Computed values

[GGA-PBE] wurtzite beryllium telluride: lattice constant a = 3.990 Å, lattice constant c = 6.586 Å, density = 4.996 g/cm³, mean distance to the nearest neighbour = 2.449 Å; vs expt.: BeTe (zincblende, F-43m): density = 5.09 g/cm³ (calculated density)
[rVV10] GeBi₃SbTe₇ (P3m1): mean electron mass = 0.12 m_e
[MACE-MPA-0 (machine-learned potential)] Ir₂Co₅Ni (C2/m) (remark: without LO-TO splitting): top optical phonon = 236 cm-1
[GGA-PBEsol] VWCN (Pmm2): density = 11.49 g/cm³, mean distance to the nearest neighbour = 2.112 Å, lattice constant a = 2.743 Å, lattice constant b = 2.826 Å, lattice constant c = 4.864 Å, mean distance from the V site to its 6 nearest neighbours = 2.107 Å
[GGA-PBE] ordered Ca₀.₅Sr₀.₅ZrO₃ (Pmm2) (remark: without LO-TO splitting): top optical phonon = 738 cm-1
[revTPSS] Ti₂CN (R3̄m): density of states within about 0.2 eV of the Fermi level = 0.331 states/eV per atom, mean Fermi velocity = 6.025 10⁵ m/s
[GGA-PBE] ordered CdSe₀.₅Te₀.₅ (P3m1) (remark: without LO-TO splitting): top optical phonon = 164 cm-1
[GGA-PBE] Bi₂Te (P3̄m1), ε_biax = -0.75% in the (0001) plane: volume = 35.3 Å³/atom
[HSEsol] HfNI (hafnium nitride iodide), nanosheet: electron affinity = 3.83 eV
[PBE+D3(BJ)] LiGaSe₂ (lithium gallium diselenide) (P6̄m2) (remark: doubtful): lattice constant c = 16.04 Å, mean distance from the Li site to its 4 nearest neighbours = 2.592 Å
[rev-vdW-DF2] 1T-hafnium(IV) selenide: bulk modulus = 35 GPa
[MACE-MPA-0 (machine-learned potential)] Mn6ZnGaC2 (P4/mmm) (remark: without LO-TO splitting): top optical phonon = 607 cm-1
[DFT-LDA] cubic LaAlO3 (Pm-3m): calculated band gap = 3.48 eV; vs expt.: LaAlO3 (perovskite): band gap = 5.6 eV (d-state bandgap)
[GGA-PBEsol] ordered In₀.₅Ga₀.₅N (P3m1), under uniaxial strain of +2.4% in the [0001] direction, other dimensions fixed: energy relative to the unstrained cell = 7.049 meV/atom, uniaxial stress, positive in tension = 7.178 GPa
[PBE+D3(BJ)] Li₂AgHF₂ (P3̄m1), ε_biax = +3% in the (0001) plane (remark: doubtful: so small a gap may close between the k-points): calculated band gap = 0.05 eV
[GGA-PBEsol] ordered GaP₀.₇₅Sb₀.₂₅ (R3m): volume = 22.1 Å³/atom
[GGA-PBE] LiI (lithium iodide) (Fm3̄m): volume = 27.2 Å³/atom; vs expt.: volume = 27.00 Å³/atom (diffraction)
[SevenNet-0 (machine-learned potential)] Sr3CaHF7 (Amm2): energy of formation = -3.47 eV/atom
[r2SCAN+D3(BJ)] SiSe₂ (silicon(IV) selenide) (P6₃/mmc) (remark: doubtful: it relaxed to a cell whose proportions differ from the given one's by over 8%): volume = 21.0 Å³/atom; vs expt.: SiSe2 (Ibam): volume = 28.25 Å³/atom (diffraction)
[rigid-ion Morse (force field)] fluorite-type tin(IV) oxide (remark: without LO-TO splitting): top optical phonon = 660 cm-1; vs expt.: SnO2 (rutile, P42/mnm): highest zone-centre phonon = 777 cm⁻¹ (single crystal, B2g mode)
[rVV10] SnF₂Br₂ (Cmmm), ε_biax = -1.2% in the (010) plane (remark: without LO-TO splitting): top optical phonon = 442 cm-1
[GGA-PBEsol] Hf₂N (dihafnium nitride) (P4₂/mnm), ε_biax = +2.25% in the (001) plane: strain normal to the (001) plane = -1.101 %
[r²SCAN] Ag₂PdSn (Pm), -3% uniaxial strain parallel to [001]: density of states within about 0.2 eV of the Fermi level = 0.324 states/eV per atom
[GGA-PBEsol] AgFeS2O8 (C2/m): mean distance from the Ag site to its 2 nearest neighbours = 2.235 Å